Simulation summary

1. As2La2O2TiZn in P-4m2, ε_[100] = +1.5%, uniaxial: PET-MAD-S 1.6 (machine-learned potential) mean atomic volume 19.2 A^3/atom
2. MgIrRuCoC in Pmmm: OFR2 mean atomic volume 12.2 A^3/atom
3. Fe2Mn3Pt in P-3m1, -2.4% (0001) biaxial strain: DFT (PBEsol) (remark: doubtful) strain energy E_s 22.17 meV/atom
4. Cu2ZnSiSe2Te2 in C2: PET-OMAD-S+D3(BJ) (machine-learned potential) (remark: without LO-TO splitting) highest optical phonon frequency at Γ 388 cm⁻¹
5. Na2InH5 in P4/mmm: PET-OMAD-S (machine-learned potential) enthalpy of formation 0.08 eV per atom
6. CoRh5 in P-3m1, +1% (0001) biaxial strain, out-of-plane dimension fixed: DFT (PBEsol) mean in-plane normal stress in the tension-positive convention 6.610 GPa
7. PdSc in Cmmm: DFT (PBEsol) (remark: doubtful: it relaxed to a cell whose proportions differ from the given one's by over 8%) mean atomic volume 17.5 A^3/atom; vs expt.: PdSc (Pm-3m): volume 17.69 Å³/atom (diffraction)
8. Ba4Bi4GeSn in Cm, +2.4% (010) biaxial strain: DFT (r2SCAN) longest Bi bond length in the first coordination shell 2.989 Å, perpendicular strain ε_⊥ along the (010) normal -1.746 %